CdY2Ag in P4/mmm, +2.4% biaxial strain in the (001) plane
functional: WC
lowest q = 0 optical phonon frequency ν$_{opt}$ (minus sign if imaginary): 75.43 cm⁻¹

NiSc$_2$In$_2$ in Fmmm, orthorhombic
functional: r2SCAN
density of states N(E) averaged over approximately E$_F$ ± 0.4 eV: 0.719 states/eV per atom
maximum zone-centre vibrational frequency of the computational cell: 235.4 cm⁻¹

Cd$_2$NaCsSb$_2$ in P$\bar{3}$m1, trigonal
functional: vdW-DF-cx
density of states N(E) averaged over approximately E$_F$ ± 0.2 eV: 0.067 states/eV per atom

GaInScN$_3$ in P3m1, trigonal, pressure: 12 GPa
functional: r2SCAN
lowest q = 0 optical phonon frequency ν$_{opt}$ (minus sign if imaginary): 124.3 cm⁻¹
Tr(κ$_L$)/3 at 300 K: 12.43 W/m·K
phonon thermal conductivity perpendicular to the c-axis at 300 K: 12.70 W/m·K
c-axis lattice thermal conductivity at 300 K: 11.91 W/m·K
mean phonon thermal conductivity κ$_{ph}$ at 300 K, excluding phonon-isotope scattering: 12.49 W/m·K

ThAg$_2$K$_2$S$_4$ in C2/m, monoclinic, uniaxial [100] strain of -0.8%
functional: SevenNet-0 (machine-learned potential)
remark: without LO-TO splitting
ω$_{max}$(Γ): 271 cm⁻¹

MgZn3SeTe3 in R3m
functional: PBEsol
heat of formation: -0.59 eV/atom

SnSe2 in Fd-3m
functional: LDA
remark: doubtful: it includes the strain energy of another functional's geometry
energy relative to the 1T phase: 10.13 meV atom⁻¹

LaAu2ZnGa in I-4m2
functional: r2SCAN
heat of formation: -0.67 eV/atom

SiBr$_3$ in R$\bar{3}$, rhombohedral
functional: r2SCAN+D3(BJ)
volume per atom: 33.6 Å3/atom
measured: SiBr3 (C2/m): volume 33.76 Å³/atom (173 K, diffraction)

In5P4As in I-4m2
functional: r2SCAN
shear sound speed (polycrystalline): 2.616 km/s
elastic Debye temperature θ$_D$: 292.1 K

TiMoCu in P4/nmm
functional: WC
density of states N(E) averaged over approximately E$_F$ ± 0.2 eV: 0.535 states/eV per atom

InMnAg$_2$O$_4$ in C2/m, monoclinic
functional: HSE06
maximum site-projected spin moment: 3.546 μ_B